Computed values

Task: estimate the WC result for Au5Bi in P2/m (remark: without LO-TO splitting).
Answer: highest Γ-point phonon frequency 145 cm⁻¹

Q: What does rev-vdW-DF2 give for MgGeIn2O5 in P3m1, No. 156 (remark: without LO-TO splitting)?
A: The highest Γ-point phonon frequency is 496 cm⁻¹.

Task: estimate the SevenNet-l3i5 (machine-learned potential) result for MnFe2PdNi2 in Pmmm, No. 47 (remark: not the ground state; without LO-TO splitting).
Answer: highest Γ-point phonon frequency 249 cm⁻¹

Q: What does GGA-PBEsol give for Sr3Sc2O6 in I4/mmm, No. 139 (remark: without LO-TO splitting)?
A: The highest Γ-point phonon frequency is 675 cm⁻¹.

Task: estimate the GGA-PBEsol result for Ni3In in I4/mmm, No. 139 (remark: without LO-TO splitting).
Answer: highest Γ-point phonon frequency 261 cm⁻¹

Q: What does PET-OMat-S (machine-learned potential) give for TiAgAl in P6_3/mmc, No. 194 (remark: without LO-TO splitting)?
A: The highest Γ-point phonon frequency is 301 cm⁻¹.

Task: estimate the GGA-PBEsol result for NbCu3 in Fm-3m, No. 225 (remark: without LO-TO splitting).
Answer: highest Γ-point phonon frequency 240 cm⁻¹

Task: estimate the r²SCAN result for CoB in P63/mmc (remark: without LO-TO splitting).
Answer: highest Γ-point phonon frequency 759 cm⁻¹

Task: estimate the SevenNet-0 (machine-learned potential) result for InSc3O6 in Cm (remark: without LO-TO splitting).
Answer: highest Γ-point phonon frequency 637 cm⁻¹

Q: What does GGA-PBEsol give for Sn3GeS4 in R3m, No. 160 (remark: without LO-TO splitting)?
A: The highest Γ-point phonon frequency is 214 cm⁻¹.

Task: estimate the PET-OMat-S (machine-learned potential) result for Zr2Ru3IrSi2Ge in Amm2, No. 38 (remark: without LO-TO splitting).
Answer: highest Γ-point phonon frequency 398 cm⁻¹

Task: estimate the PET-OMAD-S (machine-learned potential) result for InGaAl5Sb7 in R3m (remark: without LO-TO splitting).
Answer: highest Γ-point phonon frequency 325 cm⁻¹

Task: estimate the GGA-PBEsol result for HgAsP in P3m1 (remark: without LO-TO splitting).
Answer: highest Γ-point phonon frequency 407 cm⁻¹

Q: What does PET-OMat-S (machine-learned potential) give for GeSi7C2 in Cm, No. 8 (remark: without LO-TO splitting)?
A: The highest Γ-point phonon frequency is 702 cm⁻¹.

Q: What does MACE-MPA-0 (machine-learned potential) give for TiPt2Al5 in I4/mmm, No. 139 (remark: without LO-TO splitting)?
A: The highest Γ-point phonon frequency is 317 cm⁻¹.

Task: estimate the GGA-PBEsol result for In3GeBi in P21/m (remark: without LO-TO splitting).
Answer: highest Γ-point phonon frequency 148 cm⁻¹

Q: What does SevenNet-l3i5 (machine-learned potential) give for LaIrBiO6 in P-31c, No. 163 (remark: without LO-TO splitting)?
A: The highest Γ-point phonon frequency is 620 cm⁻¹.

Q: What does r²SCAN give for Li2Ga2Se3Te in C2 (remark: without LO-TO splitting)?
A: The highest Γ-point phonon frequency is 340 cm⁻¹.

Task: estimate the SevenNet-l3i5 (machine-learned potential) result for CrRh4RuAl2 in P4/mmm (remark: without LO-TO splitting).
Answer: highest Γ-point phonon frequency 322 cm⁻¹

Q: What does r2SCAN+D3(BJ) give for C34H20F4O2 in P-1, No. 2 (at 1.5 GPa) (remark: without LO-TO splitting)?
A: The highest Γ-point phonon frequency is 3251 cm⁻¹.

Q: What does SevenNet-0 (machine-learned potential) give for Mn2Co2Ni3 in Cmmm, No. 65 (remark: not the ground state; without LO-TO splitting)?
A: The highest Γ-point phonon frequency is 325 cm⁻¹.

When Mg2Si (Fm-3m) is measured, the highest zone-centre phonon is 266.9 cm⁻¹ (300 K, infrared-active TO mode).
Task: estimate the r²SCAN result for antifluorite Mg2Si (remark: without LO-TO splitting).
Answer: highest Γ-point phonon frequency 286 cm⁻¹

Task: estimate the PET-OMAD-S (machine-learned potential) result for ZrGaMg2 in I4/mmm, No. 139 (remark: without LO-TO splitting).
Answer: highest Γ-point phonon frequency 300 cm⁻¹

Q: What does MACE-MPA-0 (machine-learned potential) give for UFe2P2 in P4/nmm, No. 129 (+1.5% biaxial strain in the (001) plane) (remark: without LO-TO splitting)?
A: The highest Γ-point phonon frequency is 360 cm⁻¹.